| Formula | Symmetry | System | measured | Theory | Remark | Result |
|---|---|---|---|---|---|---|
| ordered Sn₀.₂₅Ge₀.₇₅O | P1 | +2.25% biaxial strain in the (001) plane | - | LDA | - | V/N 15.8 A^3/atom |
| Sc₂IrAg | Fm3̄m | on the lattice of Sc2IrCu | - | PBEsol+SOC | - | electronic DOS in a window of about ±0.2 eV centered on the Fermi energy 0.542 states/eV per atom |
| Ni₃Cu | P4/mmm | - | - | EAM (force field) | - | lowest zone-center optical phonon frequency (negative if imaginary) 146.7 cm^-1 |
| 2H-SiC | - | - | volume 10.34 Å³/atom (diffraction) | mBEEF | - | V/N 10.2 A^3/atom |
| NbMoSeTe₃ | P3m1 | -1.5% biaxial strain in the (0001) plane | - | HSE06 | - | electronic DOS in a window of about ±0.2 eV centered on the Fermi energy 0.133 states/eV per atom; spin polarization P close to the Fermi level -50.78 %; max. atomic spin moment m_s 0.574 μ_B |
| ZrIrCuIn | F4̄3m | - | - | optB86b-vdW | - | V/N 17.0 A^3/atom |
| AgAuSe₂ | C2/m | - | - | HISS | doubtful: it relaxed to a cell whose proportions differ from the given one's by over 8% | V/N 24.5 A^3/atom |
| Rb₆OTe₂ | Fm3̄m | - | - | LDA | - | direction-averaged hole mass m_h (harmonic mean) 0.509 m_e |